Crystal	Symmetry	System	Theory	Remark	Result	measured
rhombohedral Hf2Nb3C2N3	R3m, no. 160	at a pressure of 6 GPa	TPSS	-	density of states within about 0.2 eV of the Fermi level 0.306 states/eV per atom	-
Sc2Ru3Ni3C2	P-4m2	+1% biaxial strain in the (001) plane	GGA-PBE	-	density of states within about 0.2 eV of the Fermi level 0.647 states/eV per atom; energy relative to the unstrained cell 2.908 meV/atom; mean in-plane stress, positive in tension 3.677 GPa	-
Rh	Fm-3m	-	DFT-LDA	-	density of states within about 0.2 eV of the Fermi level 1.233 states/eV per atom; mean Fermi velocity 6.367 10⁵ m/s; shear modulus (Hill average) 180.9 GPa; Young's modulus (Hill average) 456.9 GPa; elastic constant C11 497.8 GPa; elastic constant C12 232.9 GPa	shear modulus = 147 GPa (fcc), Young's modulus = 386.4 GPa (298 K), C11 = 413 GPa (fcc, 300 K), C12 = 194 GPa (single crystal)
In2Ga2SbBi3	Pm	-	SCAN	doubtful	density of states within about 0.2 eV of the Fermi level 0.255 states/eV per atom	-
monoclinic AuAg7InGa	Pm, no. 6	-	DFT-LDA	-	density of states within about 0.2 eV of the Fermi level 0.272 states/eV per atom	-
cubic TiFe	Pm-3m, no. 221	-	GGA-PBEsol	-	density of states within about 0.2 eV of the Fermi level 0.289 states/eV per atom; mean Fermi velocity 4.627 10⁵ m/s	-
rhombohedral AuFe	R-3m, no. 166	-	SCAN	-	density of states within about 0.2 eV of the Fermi level 0.778 states/eV per atom; mean Fermi velocity 4.279 10⁵ m/s; spin polarisation near the Fermi level -65.10 %; largest spin moment on one atom 3.107 μB	AuFe (P4/mmm): ordered moment = 2.5 μB (film, for Fe)
orthorhombic BaSrRu2O6	Imm2, no. 44	sheared by +4.5% between the [001] and [100] axes	GGA-PBE	-	density of states within about 0.2 eV of the Fermi level 0.421 states/eV per atom; spin polarisation near the Fermi level -32.68 %; largest spin moment on one atom 1.326 μB; energy relative to the unstrained cell 4.876 meV/atom; shear stress 2.919 GPa	-
trigonal Ta2CN	P3m1, no. 156	-	r²SCAN	-	density of states within about 0.2 eV of the Fermi level 0.524 states/eV per atom; mean Fermi velocity 3.656 10⁵ m/s	-
orthorhombic Ti3HfCN3	Amm2, no. 38	biaxially strained by +2.25% in the (100) plane, cell otherwise fixed	GGA-PBE	-	density of states within about 0.2 eV of the Fermi level 0.395 states/eV per atom; energy relative to the unstrained cell 19.05 meV/atom; mean in-plane stress, positive in tension 12.66 GPa	-
face-centered cubic Li	-	biaxially strained by +3% in the (111) plane, cell otherwise fixed	GGA-PBE	-	density of states within about 0.2 eV of the Fermi level 0.486 states/eV per atom; mean Fermi velocity 8.411 10⁵ m/s; energy relative to the unstrained cell 4.248 meV/atom; mean in-plane stress, positive in tension 0.966 GPa	-
MgNiH2	P4/mmm	+3% biaxial strain in the (001) plane	GGA-PBE	-	density of states within about 0.2 eV of the Fermi level 0.180 states/eV per atom; mean Fermi velocity 7.656 10⁵ m/s; mean in-plane stress, positive in tension 6.438 GPa	-
orthorhombic GeSiCSn	Pmn21, no. 31	-	r²SCAN	-	density of states within about 0.2 eV of the Fermi level 0.259 states/eV per atom	-
Ga4Se3Te3	P2/m	on the lattice of Al4Se3Te3	GGA-PBE	-	density of states within about 0.2 eV of the Fermi level 0.338 states/eV per atom	-
Cu3Ag3Sn2	P4mm	at 5 GPa	RPBE	-	density of states within about 0.2 eV of the Fermi level 0.293 states/eV per atom	-
Mn2NiCd	P4/mmm	on the lattice of Mn2NiAg	DFT-LDA	-	density of states within about 0.2 eV of the Fermi level 1.223 states/eV per atom; mean Fermi velocity 2.397 10⁵ m/s; spin polarisation near the Fermi level -50.34 %; largest spin moment on one atom 3.073 μB	-
LiSnSb	Cmc21	-	GGA-PBE	-	density of states within about 0.2 eV of the Fermi level 0.288 states/eV per atom	-
WMoSi4	Cmmm	+3% biaxial strain in the (100) plane	GGA-PBE	-	density of states within about 0.2 eV of the Fermi level 0.103 states/eV per atom	-
rhombohedral HgRuP2	R3m, no. 160	at a pressure of 1.5 GPa	rev-vdW-DF2	-	density of states within about 0.2 eV of the Fermi level 0.775 states/eV per atom; mean Fermi velocity 3.822 10⁵ m/s	-
monoclinic FeCoB2	P21/m, no. 11	sheared by +2.4% between the [100] and [010] axes	GGA-PBEsol	-	density of states within about 0.2 eV of the Fermi level 0.666 states/eV per atom; spin polarisation near the Fermi level -67.10 %; largest spin moment on one atom 0.978 μB; energy relative to the unstrained cell 2.675 meV/atom; shear stress 4.735 GPa	-
orthorhombic NiSi	Pnma, no. 62	+2.4% (100) biaxial strain	GGA-PBEsol	-	density of states within about 0.2 eV of the Fermi level 0.309 states/eV per atom	-
trigonal Co2Ag2AlAs	P3m1, no. 156	+4.5% uniaxial deformation along [0001]	optB86b-vdW	-	density of states within about 0.2 eV of the Fermi level 0.669 states/eV per atom; largest spin moment on one atom 0.000 μB; energy relative to the unstrained cell 5.300 meV/atom; uniaxial stress, positive in tension 2.552 GPa	-
InPtAgGa	F-43m	-	r²SCAN	doubtful	density of states within about 0.2 eV of the Fermi level 0.289 states/eV per atom	-
NiHI	P63/mmc	on the lattice of VHI	r²SCAN	doubtful	density of states within about 0.2 eV of the Fermi level 0.701 states/eV per atom; spin polarisation near the Fermi level -55.97 %	-